First-principles data

| compound | space group | system | experiment | method | result |
|---|---|---|---|---|---|
| half-Heusler YNiSb | - | - | volume 20.96 Å³/atom (diffraction) | r2SCAN meta-GGA | V/N 21.2 A^3/atom |
| Ba₅Ta₄O₁₅ | P3̄m1 | geometry optimized at the r²SCAN-D4 level | - | r2SCAN meta-GGA | electronic part of the relative permittivity (εel) 4.40 |